First-principles data

## PbHfO3 in R3m
DFT-PBEsol results
atomic volume: 14 Å3/atom
experimental value: PbHfO3 (Pbam): volume 14.10 Å³/atom (100 K, diffraction)

## NbNi2Zn in P4/mmm, #123
DFT-PBEsol results
min. optical phonon freq. at Γ (imag. as negative): 149.1 cm-1
e-ph resistivity at room temperature (I ∥ ab): 11.37 μΩ·cm
phonon contribution to the c-axis resistivity at room temperature: 12.76 μΩ·cm
λe-ph: 0.267
electronic mean free path ℓ at room temperature: 8.911 nm

## CsRbCa2Sb2 in P4mm, #99
DFT-r2SCAN results
crystal density: 3.531 g/cm3
average nearest-neighbor distance ⟨dNN⟩: 3.401 angstrom
unit-cell edge length a: 5.423 angstrom
c lattice constant: 8.668 angstrom
⟨d⟩ from the Sb site to its 4 NNs: 3.170 angstrom

## RbNa2TeH in P4/mmm, #123
DFT-PBEsol results
ΔEf: -0.6 eV/atom

## SnC (tin monocarbide) in P4_2/mnm, #136
PET-OMAD-S+D3(BJ) (machine-learned potential) results
atomic volume: 16 Å3/atom

## Sc4AuAg3 in P4/mmm, #123
MS0 results
ΔEf: -0.6 eV/atom

## TaV5Se4 in Cmmm, #65
r²SCAN+rVV10 results
crystal density: 7.389 g/cm3
average nearest-neighbor distance ⟨dNN⟩: 2.551 angstrom
unit-cell edge length a: 4.518 angstrom
length of lattice vector b: 16.55 angstrom
c lattice constant: 4.517 angstrom
average distance from Ta to its 10 nearest neighbors: 2.702 angstrom

## Cs2ZnGeCl6 in Fm-3m
PET-OMAD-S (machine-learned potential) results
bulk modulus: 34 GPa